Volume, by material and method

MnRh (Pm-3m)
- measured: 14.10 Å³/atom (diffraction)
- measured: 14.20 Å³/atom (diffraction)
- calculated, DFT (PBEsol): 13.33 Å³/atom
- calculated, HSE06 hybrid DFT: 14.68 Å³/atom
- calculated, r2SCAN meta-GGA: 13.87 Å³/atom
- calculated, DFT (PBE): 13.95 Å³/atom
- calculated, DFT-LDA: 12.88 Å³/atom

Na5NiO2S (P4/mmm)
- measured: 18.99 Å³/atom (diffraction)
- calculated, DFT (PBEsol): 18.43 Å³/atom
- calculated, CHGNet 0.3.0 (machine-learned potential): 18.87 Å³/atom
- calculated, MACE-MPA-0 (machine-learned potential): 19.78 Å³/atom
- calculated, r2SCAN meta-GGA: 18.35 Å³/atom
- calculated, DFT (PBE): 19.08 Å³/atom

PbMoP2O8 (C2/c)
- measured: 13.36 Å³/atom (diffraction)
- calculated, r2SCAN+U: 13.57 Å³/atom

K2SrV4O12 (P4/nbm)
- measured: 16.75 Å³/atom (diffraction)
- calculated, r2SCAN+U: 16.71 Å³/atom
- calculated, r2SCAN meta-GGA: 16.7 Å³/atom